Calculated properties

Crystal; Space group; Case; Functional; Remark; Result; measured
3C-carborundum; -; +0.5% (001) biaxial strain; MACE-MPA-0 (machine-learned potential); -; volume per atom 10.6 A^3/atom; unstrained SiC (F-43m): volume 10.35 Å³/atom (diffraction)
V2CaSrO6; P4/mmm, tetragonal; -; SevenNet-0 (machine-learned potential); without LO-TO splitting; highest Γ-point phonon frequency 563 cm⁻¹; -
In2GaAlN4; Pc; -1.6% biaxial strain in the (001) plane; PBEsol; -; calculated direct band gap 0.923 eV; -
In2Cu2AgNi3; Pmm2, orthorhombic; -; MS2; -; electronic density of states near the Fermi level (within about 0.2 eV) 0.598 states/eV per atom; -
cubic perovskite yttrium monoaluminate; -; -; HSE03; -; calculated direct band gap 4.770 eV; -
Bi2Cd2AuAg; R3m, rhombohedral; -0.5% (0001) biaxial strain; SevenNet-l3i5 (machine-learned potential); -; volume per atom 26.1 A^3/atom; -
GeSi2O6; C222, orthorhombic; -2.25% biaxial strain parallel to (001), zero out-of-plane strain; PBEsol; -; calculated direct band gap 4.786 eV; -
GaInPSb; Pmm2, orthorhombic; -; MACE-MPA-0 (machine-learned potential); -; θD from the mean sound velocity 239.0 K; -
galena (lead monosulfide); Fm-3m, cubic; -; PBEsol0; -; calculated direct band gap 1.446 eV; smallest direct gap 0.41 eV (rocksalt, 300 K, direct)
Bi4Te2Se; R-3m, rhombohedral; -; PET-OMAD-S+D3(BJ) (machine-learned potential); -; C44 38.31 GPa; -
klockmannite cupric selenide; P6_3/mmc, hexagonal; -; PET-MAD-S 1.6 (machine-learned potential); -; volume per atom 19.9 A^3/atom; volume 19.31 Å³/atom (diffraction)
NbWReS6; -; sheet, +1% uniaxial strain in its plane, at right angles to a shortest lattice vector; HSE06@PBE; doubtful: the step to a band edge, which was taken from another method's bands, may not hold here; calculated VBM–CBM gap 1.82 eV; -